DFT results

As measured, PtS (P42/mmc) at ambient pressure has a band gap of 0.64 eV (thermal gap).
Q: What does GW (G0W0 from PBE) give for PtS [P42/mmc] (at 3 GPa)?
A: The calculated VBM–CBM gap is 1.22 eV.

Q: What does PET-OMAD-S (machine-learned potential) give for NaLi2Co3O6 [C2/m]?
A: The aggregate shear-wave velocity V$_{S}$ is 4.325 km s⁻¹ and the θ$_{D}$ from the mean sound velocity is 701.5 K.

When LiH (Fm-3m) at ambient pressure is measured, the volume is 8.16 Å³/atom (diffraction).
Q: What does DFT-LDA give for rock-salt LiH (P = 20 GPa)?
A: The mean atomic volume is 5.5 Å^3/atom.

Q: What does GGA-PBEsol give for Ru$_{3}$Rh [No. 221]?
A: The average DOS within approximately ±0.4 eV of the Fermi level is 1.016 states/eV per atom, the G$_{Hill}$ is 220.5 GPa, the aggregate Young's modulus Y (VRH) is 542.0 GPa, the largest normal-mode wavenumber at the simulation cell's Brillouin-zone center is 182.7 1/cm, the VRH Poisson's ratio is 0.229 and the longitudinal sound speed in the polycrystalline material is 7.056 km s⁻¹.